{"formula": "rhombohedral LaFeO₃", "expt.": "LaFeO3 (orthorhombic perovskite, Pnma): saturation moment per atom 0.0088 μB (single crystal, in a saturating field, weak ferromagnetic moment of canted antiferromagnet, bulk)", "xc": "PBE", "magnetization M [μB per atom]": 0.0}
{"formula": "layered hexagonal AlN", "sg": "P63/mmc", "expt.": "AlN (P63mc): volume 10.43 Å³/atom (diffraction)", "xc": "PBEsol", "volume [A^3/atom]": 10}
{"formula": "Au₄Co₅Sn₃", "sg": "P3m1, No. 156", "xc": "SevenNet-l3i5 (machine-learned potential)", "remark": "without LO-TO splitting", "ω_max(Γ) [cm-1]": 217}
{"formula": "AuTe2I", "sg": "Pmma", "case": "+3% biaxial strain in the (010) plane", "xc": "PBEsol", "strain energy per atom [meV/atom]": 9.521, "avg. in-plane stress (+ = tension) [GPa]": 1.665}
{"formula": "ZrTiPd₂Si₄", "sg": "Pm, No. 6", "case": "-2% (100) biaxial strain", "xc": "vdW-DF-C09", "electronic density of states near the Fermi level (within about 0.2 eV) [states/eV per atom]": 0.315}
{"formula": "CrN", "sg": "I4/mmm, No. 139", "xc": "PBEsol", "remark": "doubtful", "electronic density of states near the Fermi level (within about 0.4 eV) [states/eV per atom]": 0.631}
{"formula": "Ta₂O₅", "sg": "Cmmm, No. 65", "expt.": "Ta2O5 (phase not stated): density 8.2 g/cm³ (given as specific gravity)", "xc": "PBEsol", "unit-cell edge length a [Å]": 3.849, "unit cell dimension b [Å]": 13.01, "c [Å]": 3.868, "crystallographic density Dx [g/cm³]": 7.575, "average distance from each atom to its closest neighbor [Å]": 1.937, "shortest Ta nearest-neighbour distance [Å]": 1.904}
{"formula": "TiNbMoN₃", "sg": "P3m1, No. 156", "xc": "SevenNet-0 (machine-learned potential)", "volume [A^3/atom]": 10}
{"formula": "C15 HfZn₂", "sg": "Fd-3m, No. 227", "xc": "r2SCAN", "remark": "without LO-TO splitting", "ω_max(Γ) [cm-1]": 281}
{"formula": "AgCuCr₂O₄", "sg": "C2/m, No. 12", "case": "+4.5% shear, axes [100] and [010]", "xc": "PBE+rVV10L+U", "magnetization M [μB per atom]": 0.8}
{"formula": "YSc₂InN₄", "sg": "R-3m, No. 166", "xc": "LDA", "remark": "doubtful: it includes the strain energy of another functional's geometry", "formation energy from the elements [eV per atom]": -1.7}
{"formula": "CaCrO₂", "sg": "P4/mmm, No. 123", "xc": "PET-OMat-S (machine-learned potential)", "volume [A^3/atom]": 13}
{"formula": "ZrTi7N4", "sg": "Cm", "case": "-2% biaxial strain in the (001) plane", "xc": "LDA", "electronic density of states near the Fermi level (within about 0.4 eV) [states/eV per atom]": 0.529}
{"formula": "MoSTe", "sg": "R3m", "case": "+3% biaxial strain in the (0001) plane, other dimensions held", "xc": "LDA", "lowest Γ-point phonon frequency excluding acoustic modes (imaginary reported as negative) [cm-1]": 161.4}
{"formula": "PtHg", "sg": "P4/mmm, No. 123", "expt.": "volume 16.88 Å³/atom (diffraction)", "xc": "PBE", "volume [A^3/atom]": 18}
{"formula": "AlBNP", "sg": "Cm, No. 8", "case": "ε_[001] = -0.5%, uniaxial", "xc": "r2SCAN", "unit-cell edge length a [Å]": 12.23, "unit cell dimension b [Å]": 3.156, "c [Å]": 5.049, "crystallographic density Dx [g/cm³]": 2.866, "average distance from each atom to its closest neighbor [Å]": 1.793, "shortest B nearest-neighbour distance [Å]": 1.571}
{"formula": "Ni₄TiSnO₈", "sg": "F-43m, No. 216", "xc": "RPBE", "remark": "not the ground state", "magnetization M [μB per atom]": 0.6}
{"formula": "Ni₂TlAl", "sg": "P4/mmm, No. 123", "xc": "LDA", "theoretical energy gap [eV]": 0.0}
{"formula": "NaBa3N", "sg": "P63/mmc", "case": "+4.5% shear strain between [0001] and [1-100]", "xc": "PET-MAD-S 1.6 (machine-learned potential)", "strain energy per atom [meV/atom]": 0.875, "shear stress [GPa]": 0.152}
{"formula": "ZrSSe", "sg": "P-6m2", "case": "on the lattice of WSSe", "xc": "PBE+D3(BJ)", "average distance from each atom to its closest neighbor [Å]": 2.567, "mean Zr-site bond distance (CN = 6) [Å]": 2.567}
{"formula": "hcp Ag", "sg": "P63/mmc", "expt.": "volume 17.81 Å³/atom (diffraction)", "xc": "PBE", "volume [A^3/atom]": 18}
{"formula": "fluorite-type CoSi₂", "case": "-1.6% (001) biaxial strain", "xc": "r2SCAN", "lowest Γ-point phonon frequency excluding acoustic modes (imaginary reported as negative) [cm-1]": 323.9}
{"formula": "Cu₂InAl₃", "sg": "Fmm2, No. 42", "case": "+1.5% shear, axes [001] and [010]", "xc": "PBEsol", "average distance from each atom to its closest neighbor [Å]": 2.565, "shortest In nearest-neighbour distance [Å]": 2.681, "longest In–neighbour distance in the first coordination sphere [Å]": 3.387}
{"formula": "HfZrSe₂Te₂", "sg": "P2/m, No. 10", "case": "with the lattice vectors of HfPtSe₂Te₂", "xc": "PBEsol", "remark": "doubtful", "electronic density of states near the Fermi level (within about 0.2 eV) [states/eV per atom]": 0.250}
{"formula": "TaNb₃C₂N₂", "sg": "C2/m, No. 12", "xc": "PBE", "volume [A^3/atom]": 11}
{"formula": "YLuAl2O6", "sg": "P-3m1", "xc": "PBEsol", "hole conductivity effective mass (directional harmonic mean) [mₑ]": 1.219}
{"formula": "Sc₂S₂Se", "sg": "P-3m1, No. 164", "xc": "PBE+D3(BJ)", "unit-cell edge length a [Å]": 4.003, "c [Å]": 9.721, "crystallographic density Dx [g/cm³]": 2.869, "average distance from each atom to its closest neighbor [Å]": 2.450}
{"formula": "Zr₃MoN₂", "sg": "Imm2, No. 44", "xc": "LDA", "electronic density of states near the Fermi level (within about 0.2 eV) [states/eV per atom]": 0.553}
{"formula": "NiZnSe2", "sg": "R-3m", "case": "-0.8% biaxial strain in the (0001) plane", "xc": "PET-OMat-S (machine-learned potential)", "remark": "without LO-TO splitting", "ω_max(Γ) [cm-1]": 206}
{"formula": "PbTi₂SnO₆", "sg": "P4mm, No. 99", "case": "+0.75% (110) biaxial strain", "xc": "PBEsol", "remark": "doubtful", "me* [mₑ]": 0.92}
{"formula": "α-GeTe", "expt.": "optical gap 0.8 eV (crystalline, approximate absorption edge, probably Burstein-shifted above the true gap)", "xc": "PBEsol", "theoretical energy gap [eV]": 0.2}
{"formula": "tetragonal spinel LiZnNbO₄", "expt.": "a = 6.082, c = 8.403 Å (spinel)", "xc": "PBEsol", "unit-cell edge length a [Å]": 6.063, "c [Å]": 8.348, "crystallographic density Dx [g/cm³]": 4.961, "average distance from each atom to its closest neighbor [Å]": 1.930, "shortest Zn nearest-neighbour distance [Å]": 1.955, "longest Zn–neighbour distance in the first coordination sphere [Å]": 1.969}